Calculated properties

formula & space group & case & theory & remark & result & measured \\
\hline
Ti5Co4Al & P4/mmm & - & PBEsol & - & formation energy -0.40 eV/atom & - \\
TiBaS4 & C2/c & - & r2SCAN & - & volume 28.0 Å³/atom & - \\
MgB4 & Pnma & -1.2% biaxial strain in the (100) plane & HSE06 & - & electron effective mass 0.44 m_e & - \\
Ni5ZrSc4 & P4/mmm & shear strain of +4.5% between the [001] and [100] directions & r2SCAN & - & calculated band gap 0.00 eV & - \\
Pd2Cu13 & P-1 & +1.5% biaxial strain in the (001) plane & r2SCAN & - & density of states within about 0.4 eV of the Fermi level 0.306 states/eV per atom; energy relative to the unstrained cell 3.035 meV/atom; mean in-plane stress, positive in tension 2.572 GPa & - \\
Pt5Cr & P4/mmm & - & MS1 & - & density of states within about 0.2 eV of the Fermi level 1.154 states/eV per atom; spin polarisation near the Fermi level 9.94 %; largest spin moment on one atom 1.301 μB & - \\
Te2Se & P-3m1 & - & r2SCAN+D3(BJ) & doubtful & density of states within about 0.2 eV of the Fermi level 0.240 states/eV per atom & - \\
Sn2In3Pd4 & C2/m & - & PBEsol & - & density 9.519 g/cm³; mean distance to the nearest neighbour 2.692 Å; lattice constant a 9.268 Å; lattice constant b 4.230 Å; lattice constant c 9.142 Å; β of the conventional cell 101.2 ° & - \\
InGaAsSb & P3m1 & - & r2SCAN & - & volume 28.9 Å³/atom & - \\
Ti3Pt4Bi4 & I-42m & -2% biaxial strain in the (100) plane & r2SCAN & - & volume 22.5 Å³/atom & - \\
ZnCuPdSr & R3m & - & r2SCAN & - & volume 21.4 Å³/atom & - \\
Al3Pt5 & Cmmm & - & r2SCAN & - & formation energy -0.96 eV/atom & Al3Pt5 (Pbam): formation enthalpy -704 kJ/mol (quoted from the de Boer and Pretorius compilations) \\
VBiO3 & R3c & - & r2SCAN & - & volume 12.3 Å³/atom & - \\
NaCs2P & P63/mmc & at the lattice parameters of Rb2NaP & r2SCAN & - & shear modulus (Hill average) 11.85 GPa; Young's modulus (Hill average) 30.85 GPa; elastic constant C11 39.29 GPa; elastic constant C12 20.28 GPa; elastic constant C13 18.19 GPa & - \\
NiCoCr6Nb2Zr2 & P2/m & - & r2SCAN & - & formation energy 0.12 eV/atom & - \\
Ir2NiSe4 & C2/m & uniaxially strained by -0.8% along [001] & r2SCAN+rVV10 & - & density of states within about 0.2 eV of the Fermi level 0.703 states/eV per atom & - \\
Pd2P & Cmc21 & - & PBEsol & - & bulk modulus 166 GPa & - \\
Cu2GaAlO4 & P-3m1 & +1.6% biaxial strain in the (0001) plane, other dimensions held & optB88-vdW & doubtful & hole mass (harmonic mean over directions) 4.120 m_e & - \\
Cu3PtMg4 & P4/mmm & - & PBEsol & - & bulk modulus 89 GPa & - \\
Zn6MgS6Se & R3m & at 1.5 GPa & HSE06 & - & change in volume -1.985 % & - \\
TiBaP2 & P4/nmm & - & vdW-DF-cx & - & density of states within about 0.2 eV of the Fermi level 0.112 states/eV per atom & - \\
Sr2Hg3ZnGa4 & P-4m2 & - & HSE06 & - & calculated band gap 0.00 eV & - \\
C4H4S2 & P21 & - & r2SCAN+D3(BJ) & doubtful & electron effective mass 5.40 m_e & - \\
ε-Ag3Sn & Pmmn & +1% biaxial strain in the (100) plane & HSE06 & - & calculated band gap 0.00 eV & unstrained Ag3Sn (Pmmn): band gap 0 eV (a metal, no gap) \\